Computed values

Q: What does r2SCAN give for Pd?
A: The a-axis lattice constant is 3.914 Å, the calculated density is 11.79 g/cm^3, the average distance from each atom to its closest neighbor is 2.768 Å and the average distance from Pd to its 12 nearest neighbors is 2.768 Å.
In experiments on it, a = 3.91 Å (fcc) and the density is 12 g/cm³ (at STP).

Q: What does rSCAN give for AuCs (space group Pm-3m, no. 221)?
A: The computed band gap is 1.21 eV.
Measurements on it find an optical gap of 2.6 eV (optical absorption).

Q: What does HSE06 give for LiZnP (space group F-43m)?
A: The computed minimum vertical band gap is 2.604 eV.

Task: estimate the PET-OMat-S (machine-learned potential) result for Y2C (space group R-3m, no. 166) (uniaxial strain ∥ [0001]: +1.5%).
Answer: energy difference ΔE with respect to the unstrained lattice 1.205 meV atom⁻¹ and σ_uniaxial (tensile > 0) 1.079 GPa